Simulation summary

Compound	Space group	Case	Method	Mean atomic volume [Å³ per atom]	measured
CdZn3S4	Amm2	-	PW91	23.1	-
YPtBi	F-43m	-1.5% biaxial strain in the (111) plane	DFT-LDA	23.6	-
PbSiSb$_2$	R3m, no. 160	-	PET-OMAD-S (machine-learned potential)	30.9	-
Ca$_3$NF$_3$	Pm$\bar{3}$m, no. 221	-	DFT (PBEsol)	15.4	-
HgZn2Sn	F-43m	at 1 GPa	PET-OMat-S (machine-learned potential)	21.3	-
Ni$_4$ZnO$_5$	Immm, no. 71	+3% equibiaxial strain in (001)	rigid-ion Morse (force field)	9.6	-
A7 antimony	-	+1.2% equibiaxial strain in (0001)	PET-OMat-S (machine-learned potential)	32.3	unstrained Sb (R-3m): volume = 29.96 Å³/atom (4 K, diffraction)
ordered Ni$_2$Ge$_{0.5}$Sn$_{0.5}$	P$\bar{6}$m2, no. 187	P = 5 GPa	DFT (PBEsol)	12.2	-